First-principles data

NbGaGe (Fdd2); r²SCAN; modulus of elasticity in shear 102 GPa; Young's modulus 249 GPa
orthorhombic dysprosium aluminate, (121) face; r²SCAN; specific surface energy 1.7 J/m2
CaAl₃ (P6₃/mmc), (10-12) face; r²SCAN; specific surface energy 0.9 J/m2
Nb₅Ge₃ (P4mm); r²SCAN (remark: the magnetic order is undecided); total magnetic moment per atom 0.0 μB per atom
Sc₂WAl₃ (P4/mmm); r²SCAN (remark: the magnetic order is undecided); total magnetic moment per atom 0.0 μB per atom
Bi2ZrO4Se (P4/mmm); r²SCAN; modulus of elasticity in shear 53 GPa; Young's modulus 139 GPa
Rb₁₇Na₆InAl₈F₄₈ (R3m); r²SCAN; separation between the STH level and the top of the valence band 4.38 eV; hole self-trapping energy 2.15 eV
C40 TaGe2 (P6422); r²SCAN; mass per unit volume 11.26 g/cm3; E_hull (compound itself excluded from the hull) 26 meV atom⁻¹; atomization energy per atom 5.44 eV atom⁻¹; total DOS at the Fermi energy 0.39 per eV per atom; vs experiment: density = 11.392 g/cm³ (CrSi2 type, X-ray density)
Hf₇AsO₁₆ (P1); r²SCAN; mass per unit volume 9.75 g/cm3; E_hull (compound itself excluded from the hull) 76 meV atom⁻¹; atomization energy per atom 7.29 eV atom⁻¹
CsRbCd₂Cl₆ (Pmn2₁); r2SCAN+rVV10; average volume per atom 28 Å³ per atom
BaTcO₃ (Pm-3m); r²SCAN; maximum atomic magnetic moment μ_max 1.50 μ_B; magnetization 0.00 T; energy by which FM order is favored over the best competing order -413 meV per magnetic atom
Sc₅CoGa₂ (Pbam), (120) face; r²SCAN (remark: perhaps lowered by a distortion); specific surface energy 1.4 J/m2
In₇AsP₆ (R3); G₀W₀@r2SCAN (with r2SCAN's spin-orbit coupling added); minimum vertical band gap from one-shot GW with spin-orbit coupling 1.25 eV; calculated energy of the minimum direct gap above E_g in G₀W₀ with SO coupling 0.00 eV
Ba₃InS₄Cl (I4/mcm); r2SCAN+rVV10; average volume per atom 28 Å³ per atom; vs experiment: volume = 27.93 Å³/atom (296 K, diffraction)
Sr3NiNb2O9 (P-3c1); r2SCAN+U; mass per unit volume 5.67 g/cm3
Zn12As7Te2 (C2/m); r²SCAN; average volume per atom 22 Å³ per atom
LiAl₅As₄S₂ (Pmc2₁), Ge_As; the study of a defect (r2SCAN+rVV10, against HSE06's band edges, with one trapped carrier's self-interaction removed); E_f(defect) at E_F = (E_V + E_C)/2 for the most favorable chemical potentials 0.29 eV
Sc2HfTaRu4 (R-3m), (0001) surface; r²SCAN; specific surface energy 2.7 J/m2
RhAl (Pnma), (001) surface; r²SCAN; specific surface energy 1.6 J/m2
CaAl₂ThO₆ (Pmma); r²SCAN; formation enthalpy -3.6 eV atom⁻¹
SrTiO₂F (Pnma); r²SCAN; mass per unit volume 4.84 g/cm3; E_hull (compound itself excluded from the hull) 173 meV atom⁻¹; atomization energy per atom 6.00 eV atom⁻¹
triclinic rubidium niobate; r²SCAN; average volume per atom 17 Å³ per atom; vs experiment: volume = 17.24 Å³/atom (diffraction)
Ni₁₆CoSi₇O₃₂ (Cm); r2SCAN+U; calculated band-gap energy 1.4 eV
ZrNbNi₆ (Cmmm), (100) face, nonmagnetic calculation; GGA-PBEsol; specific surface energy 2.5 J/m2